| Crystal | Space group | Case | Method | Theoretical energy gap [eV] | lab value |
|---|---|---|---|---|---|
| C | Fd-3m | -1.6% biaxial strain in the (001) plane | PBE0@PBE | 5.72 | unstrained C (diamond, Fd-3m): band gap = 5.47 eV |
| TiSi₂C₃ | I-4m2 | - | rSCAN | 1.15 | - |
| CrB-type CaSi | - | - | r2SCAN | 0.00 | - |
| macedonite (PbTiO₃) | - | - | vdW-DF2 | 1.81 | - |
| YSc₂InN₄ | Cmmm | - | LDA | 0.69 | - |
| zinc-blende InP | F-43m | +1.2% uniaxial strain along [111] | GW (G0W0@PBE) | 1.09 | unstrained InP (F-43m): band gap = 1.34 eV (298 K) |
| rock-salt TiN | - | at 5 GPa | r2SCAN | 0.00 | TiN (rock-salt (B1), Fm-3m) at ambient pressure: band gap = 0 eV (a metal, no gap) |
| rock-salt CdS | Fm-3m | - | r2SCANh | 1.32 | CdS (wurtzite, P63mc): band gap = 2.42 eV (at Γ) |
| wurtzite GaP | P63mc | - | rSCAN | 1.72 | GaP (P63mc): band gap = 2.19 eV (nanostructure, film, 10 K, photoluminescence excitation) |
| zinc-blende AlP | F-43m | +2.4% biaxial strain in the (001) plane, other dimensions held | PBE | 1.53 | unstrained AlP (F-43m): band gap = 2.45 eV (300 K) |
| Hf2TiN3 | P-3m1 | - | rev-vdW-DF2 | 0.00 | - |
| δ′-NbN | P63/mmc | at 12 GPa | r2SCAN | 0.00 | NbN (δ, cubic, Fm-3m) at ambient pressure: band gap = 0 eV (a metal, no gap) |
| zinc-blende BeTe | - | -0.5% uniaxial strain along [111] | PBE+SOC | 1.62 | unstrained BeTe (F-43m): band gap = 2.8 eV |
| tetragonal CsO₂ | - | - | PBE | 0.00 | - |
| hexagonal GaN | - | +0.75% biaxial strain in the (0001) plane | PBEsol | 1.84 | unstrained GaN (wurtzite, P63mc): band gap = 3.4 eV (at Γ) |
| hexagonal ReB2 | P63/mmc | +0.5% uniaxial strain along [0001] | WC | 0.00 | - |